{"compound": "MoTa3O8", "space_group": "Cm", "system": "at 6 GPa", "method": "PET-OMat-S (machine-learned potential)", "V/N [A^3/atom]": 13.4}
{"compound": "rhombohedral Al₂B₃N₄P", "space_group": "R3m, #160", "method": "r²SCAN+rVV10", "V/N [A^3/atom]": 9.0}
{"compound": "monoclinic BeGa₂O₄", "space_group": "P2₁/m, #11", "system": "+2.4% biaxial strain parallel to (001)", "method": "r2SCAN meta-GGA", "V/N [A^3/atom]": 11.5}
{"compound": "rocksalt rubidium iodide", "space_group": "Fm-3m, #225", "method": "PET-OMAD-S (machine-learned potential)", "V/N [A^3/atom]": 48.5, "observed": "volume = 49.47 Å³/atom (diffraction)"}
{"compound": "hexagonal TiMoSe₂S₂", "space_group": "P-6m2, #187", "system": "-2% biaxial strain parallel to (0001)", "method": "GFN1-xTB (tight binding)", "remark": "doubtful: it relaxed to a cell whose proportions differ from the given one's by over 8%", "V/N [A^3/atom]": 18.0}
{"compound": "tetragonal Pt₅InAs", "space_group": "P4/mmm, #123", "method": "AM05", "V/N [A^3/atom]": 16.1}
{"compound": "orthorhombic BiNbSe₄", "space_group": "Cmmm, #65", "method": "GGA-PBE", "V/N [A^3/atom]": 28.8}
{"compound": "rhombohedral TiCrCN", "space_group": "R3m, #160", "method": "SevenNet-l3i5 (machine-learned potential)", "remark": "not the ground state", "V/N [A^3/atom]": 9.4}
{"compound": "InAlP2", "space_group": "R3m", "system": "at 8 GPa", "method": "PET-OMat-S (machine-learned potential)", "V/N [A^3/atom]": 21.4}
{"compound": "cubic titanium (Ti)", "space_group": "Fm-3m, #225", "method": "PET-OMat-S (machine-learned potential)", "V/N [A^3/atom]": 17.2, "observed": "Ti (P63/mmc): volume = 17.66 Å³/atom (diffraction)"}
{"compound": "orthorhombic NbAg", "space_group": "Cmmm, #65", "method": "MACE-MPA-0 (machine-learned potential)", "remark": "doubtful: it relaxed to a cell whose proportions differ from the given one's by over 8%", "V/N [A^3/atom]": 17.8}
{"compound": "orthorhombic HfZr₂O₆", "space_group": "Immm, #71", "system": "at 2.5 GPa", "method": "MACE-MPA-0 (machine-learned potential)", "V/N [A^3/atom]": 11.1}
{"compound": "trigonal Ta₂NbCo₉", "space_group": "P-3m1, #164", "system": "ε_[11-20] = +3%, uniaxial", "method": "PET-OMat-S (machine-learned potential)", "V/N [A^3/atom]": 12.2}
{"compound": "rhombohedral Nb₂Ru₃", "space_group": "R-3m, #166", "method": "PET-OMat-S (machine-learned potential)", "V/N [A^3/atom]": 15.6}
{"compound": "trigonal CdSiNSb", "space_group": "P3m1, #156", "system": "at 0.5 GPa", "method": "r2SCAN meta-GGA", "V/N [A^3/atom]": 21.1}
{"compound": "2H-SiC", "space_group": "P63mc", "method": "GGA-PBEsol", "V/N [A^3/atom]": 10.4, "observed": "volume = 10.34 Å³/atom (diffraction)"}
{"compound": "orthorhombic SrNiO₂", "space_group": "Cmcm, #63", "system": "NSP calculation", "method": "GGA-PBE", "V/N [A^3/atom]": 14.5, "observed": "SrNiO2 (Cmcm): volume = 14.34 Å³/atom (diffraction)"}
{"compound": "skutterudite iridium triantimonide", "system": "ε_[111] = -2.4%, uniaxial", "method": "r2SCAN meta-GGA", "V/N [A^3/atom]": 25.1, "observed": "unstrained IrSb3 (Im-3): volume = 24.76 Å³/atom (diffraction)"}
{"compound": "orthorhombic SnGeSeTe", "space_group": "Pmc2₁, #26", "system": "-1% biaxial strain parallel to (100)", "method": "DFT-LDA", "V/N [A^3/atom]": 25.8}
{"compound": "monoclinic Al₄PAs₂Sb", "space_group": "Pm, #6", "system": "-0.75% biaxial strain parallel to (010)", "method": "PET-OMAD-S (machine-learned potential)", "V/N [A^3/atom]": 23.4}
{"compound": "orthorhombic zirconium silicate (ZrSiO₄)", "space_group": "Cmmm, #65", "system": "at 6 GPa", "method": "MACE-MPA-0 (machine-learned potential)", "V/N [A^3/atom]": 10.3, "observed": "ZrSiO4 (I41/amd) at ambient pressure: volume = 10.97 Å³/atom (diffraction)"}
{"compound": "Ti3HfCN3", "space_group": "R3m", "system": "+1% biaxial strain in the (0001) plane", "method": "GFN1-xTB (tight binding)", "V/N [A^3/atom]": 9.9}
{"compound": "tetragonal CaDy₂Cr₂O₇", "space_group": "I4/mmm, #139", "method": "PBE+U", "V/N [A^3/atom]": 12.1}
{"compound": "monoclinic Pd₂MnNiO₄", "space_group": "C2/m, #12", "method": "GGA-PBE", "V/N [A^3/atom]": 11.2}
{"compound": "monoclinic Hf₃ZrS₅Se₃", "space_group": "Cm, #8", "system": "-0.5% biaxial strain parallel to (100)", "method": "PET-OMat-S+D3(BJ) (machine-learned potential)", "V/N [A^3/atom]": 22.6}
{"compound": "orthorhombic Fe₃CoPt₃Ni₅", "space_group": "Pmm2, #25", "method": "GGA-PBE", "V/N [A^3/atom]": 12.5}
{"compound": "TaNb2N3", "space_group": "Immm", "method": "GGA-PBE", "V/N [A^3/atom]": 11.0}
{"compound": "monoclinic K₄P₃Br₃", "space_group": "Cm, #8", "method": "GGA-PBE", "V/N [A^3/atom]": 42.4}
{"compound": "rhombohedral CoNi₃Si₈", "space_group": "R-3m, #166", "method": "GFN1-xTB (tight binding)", "V/N [A^3/atom]": 14.5}
{"compound": "tetragonal LiAgO", "space_group": "P4/mmm, #123", "method": "GGA-PBEsol", "V/N [A^3/atom]": 11.7}
{"compound": "cubic MnNi₃", "space_group": "Pm-3m, #221", "system": "+1.6% biaxial strain parallel to (110)", "method": "MEAM (force field)", "V/N [A^3/atom]": 11.5, "observed": "unstrained MnNi3 (Pm-3m): volume = 11.60 Å³/atom (diffraction)"}
{"compound": "MoSi2-type TaNi₂", "system": "+2.25% biaxial strain parallel to (100)", "method": "GGA-PBE", "V/N [A^3/atom]": 13.4, "observed": "unstrained TaNi2 (I4/mmm): volume = 13.23 Å³/atom (diffraction)"}